DFT results

Compound & Space group & System & Theory & Remark & Result & lab value \\
\hline
intermetallic PdSn & P6$_3$/mmc & - & r²SCAN & - & net spin moment 0.0 Bohr magnetons per atom & - \\
La$_2$O$_2$(CO$_3$) & Ama2 & - & r²SCAN+rVV10 & - & D$_{calc}$ 5.39 g/cm3; energy above the lowest-energy combination of other phases 23 meV/atom; cohesive energy per atom 6.87 eV atom⁻¹ & - \\
intermetallic Fe$_7$Al$_3$ & R-3m & - & r²SCAN, with independent particles & - & 365 nm k value of the film 2.66; n (film, λ = 365 nm) 2.16 & - \\
Bi$_2$O$_2$S & Pnnm & - & phonons at Γ and the response to a field (r²SCAN+rVV10) & - & low-frequency dielectric constant used as input to AMSET 217.0; effective polar optical phonon energy 40 meV & - \\
ordered CdSe$_{0.75}$S$_{0.25}$ & Pmn2$_1$ & - & AMSET without the carriers' screening of phonons (r²SCAN's bands fitted to HSE06's, with spin-orbit coupling) & - & μ$_e$ (AMSET, 900 K) 78 cm²/Vs; (S²σ)_max (n-type, T = 900 K, AMSET) 4.2 μW/(cm K²); n-type Seebeck coefficient S (10¹⁹ cm⁻³, 900 K, AMSET) -195 uV/K; peak dimensionless figure of merit for electron carriers at 900 K with an assumed phonon thermal conductivity κ$_{ph}$ 0.30; AMSET electron mobility along the second-best axis at 900 K 76 cm²/Vs; polar optical phonon scattering rate of electrons in the pure crystal at 900 K 136.6 per ps & - \\
MnCoAl2 & I4/mmm & - & r²SCAN & - & D$_{calc}$ 5.56 g/cm3; energy above the lowest-energy combination of other phases 80 meV/atom; cohesive energy per atom 4.14 eV atom⁻¹; DOS(E$_F$) 0.40 per eV per atom & - \\
intermetallic Fe$_5$Co$_6$Al(116) & I4/mmm & - & r²SCAN & - & work function φ 4.9 eV & - \\
Ag & Fm-3m & - & r²SCAN & - & volume 17 Å³/atom & volume 16.87 Å³/atom (diffraction) \\
Nb4NiSi & P4/mcc & (101) surface, no spin & r²SCAN & - & work function φ 4.0 eV & - \\
ZnIn$_2$Te$_4$ (zinc indium telluride) & I-4 & - & r²SCAN & - & r2SCAN electronic dielectric constant 8.73 & - \\
lithium aluminum selenide & Pna2$_{1}$ & temperature: 300, mass of: Al, mass: 114.8 & Boltzmann equation in r²SCAN, with Al's mass set to 114.8 & - & Tr(κ$_{ph}$)/3 at T = 300 K from the phonon Boltzmann equation at the r2SCAN level, with one atomic species assigned a different mass 7.44 W/mK; largest principal value of the r2SCAN BTE lattice thermal conductivity tensor at 300 K with the mass of one element artificially altered 8.11 W/mK; lowest directional κ$_L$ at 300 K (r2SCAN, phonon BTE, mass of one element altered) 7.03 W/mK; ratio of maximum to minimum directional lattice thermal conductivity at 300 K from the Boltzmann transport equation with r2SCAN and an altered atomic mass for one element 1.15; r2SCAN BTE isotope-pure κ$_{ph}$ at T = 300 K, averaged over directions, with one element assigned a different mass 7.62 W/mK; average phonon linewidth-to-frequency ratio at 300 K from the r2SCAN Boltzmann transport equation with the mass of one element modified 1.06 % & - \\
CsBeBr$_3$ (cesium beryllium bromide) & R3m & - & HSE & - & calculated band gap 5.4 eV & - \\
intermetallic ZrCu$_5$ & F-43m & - & r²SCAN with the coupling to phonons & - & r2SCAN electronic specific heat coefficient γ, including any spin-orbit correction 12.37 mJ/(mol K²) & - \\
ZrMoN2 & Pnma & - & r²SCAN & - & net spin moment 0.0 Bohr magnetons per atom & - \\
intermetallic MgRuSn$_4$ & I4/mcm & gap: HSE06 & PBEsol, with independent particles & - & thickness needed to block 193 nm light to OD 3 46 nm; n (film, λ = 193 nm) 0.71; 193 nm k value of the film 2.47 & - \\
Sc$_7$Ni$_2$Te$_2$ (scandium nickel telluride) & Imm2 & (001)-oriented surface & r²SCAN & - & specific surface energy 1.0 J m⁻² & - \\
orthorhombic SiS2 & Ibam & - & HSE06+D3 & - & calculated E$_g$ (direct) 4.24 eV; D$_{calc}$ 2.20 g/cm3; energy above the lowest-energy combination of other phases 9 meV/atom & density 2.04 g/cm³ (orthorhombic) \\
K$_2$NaAlAs$_2$ (potassium sodium aluminum arsenide) & Ibam & - & r²SCAN & - & G 16 GPa; elastic modulus 40 GPa & - \\
Ca$_2$ZnSe$_3$ (calcium zinc selenide) & Cc & - & Boltzmann equation in r²SCAN+rVV10 & - & fraction of the phonon thermal conductivity carried by interband tunneling at 300 K (r2SCAN BTE) 10.91 %; highest-to-lowest directional ratio of lattice thermal conductivity κ$_l$ at 300 K obtained by solving the BTE with r2SCAN force constants 1.41; lowest directional κ$_L$ at 300 K (r2SCAN+vdW) 1.50 W/mK; mean fractional phonon linewidth at T = 300 K from r²SCAN Boltzmann transport calculations 1.96 %; lattice thermal conductivity (κ$_{xx}$ + κ$_{yy}$ + κ$_{zz}$)/3 at 300 K (r2SCAN, BTE) 1.80 W/mK & - \\
ZnAlAsSe & R3m & - & r²SCANh & - & net spin moment 0.0 Bohr magnetons per atom & - \\
η-Mn$_3$N$_2$(112) & I4/mmm & - & r²SCAN & - & work function φ 3.9 eV & - \\
Mn$_3$CrSe$_6$ (manganese chromium selenide) & R-3 & - & Boltzmann equation in r²SCAN & - & wave-like tunneling fraction of the lattice thermal conductivity at 300 K calculated with r2SCAN 9.71 %; mean fractional phonon linewidth ⟨Γ/ω⟩ at T = 300 K from r²SCAN 2.7 % & - \\
Sr$_4$SiP$_4$ & P-43n & - & r²SCAN+rVV10 & - & formation energy per atom -1.2 eV atom⁻¹ & - \\
ordered W$_{0.2}$Mo$_{0.8}$ & C2/m & - & r²SCAN & - & ρ(300 K) 6 μΩ cm & - \\
TiV$_3$O$_8$ (titanium vanadium oxide) & P1 & - & Boltzmann equation in r²SCAN+U & without scattering by spins & κ$_{lat}$ anisotropy (most conductive over least conductive direction) at T = 300 K calculated with r2SCAN+U 1.31; smallest eigenvalue of the κ$_{lat}$ tensor (r2SCAN+U, T = 300 K) 6.25 W/mK; Tr(κ$_{ph}$)/3 at 300 K from the phonon Boltzmann equation at the r2SCAN+U level 7.06 W/mK & - \\
InSe (indium selenide) & R3m & - & r²SCAN, on the structure from HSE06+D3, of the electrons alone, at long wavelengths & - & index of refraction computed with r²SCAN 2.759; birefringence Δn (r2SCAN) 0.034 & - \\
Ca$_2$Pd$_4$As$_3$ (calcium palladium arsenide) & I-4m2 & - & r²SCAN & - & net spin moment 0.0 Bohr magnetons per atom & - \\
Na$_2$MgSnTe$_4$ (sodium magnesium tin telluride) & C2 & (110)-oriented surface & r²SCAN+rVV10 & - & specific surface energy 0.3 J m⁻² & - \\
ordered ZnSn$_{0.5}$Ge$_{0.5}$P$_2$(101) & I-4 & - & r²SCAN & - & specific surface energy 0.8 J m⁻² & - \\
Ti$_2$NbSnN (titanium niobium tin nitride) & Cmcm & - & r²SCAN & - & Drude plasma frequency calculated with r2SCAN 3.45 eV; 300 K resistivity of 8-nm-wide square nanowires calculated with the r²SCAN functional 54.5 μΩ cm; ρ$_{ph}$(77 K) from Ziman's formula with r2SCAN 6.61 μΩ cm; τ$_{Drude}$ (300 K, r2SCAN) 8.1 fs; r2SCAN relative temperature coefficient of the electron-phonon resistivity, d(ln ρ)/dT, at 300 K 0.386 % per K; ρ$_{max}$/ρ$_{min}$ over crystal directions 1.50 & - \\
CaSc$_2$O$_4$ (calcium scandium oxide) & Pnma & - & r²SCAN0 & - & net spin moment 0.0 Bohr magnetons per atom & - \\
CsBSe3 & P21/c & - & r²SCAN & - & r2SCAN electronic dielectric constant 4.56 & - \\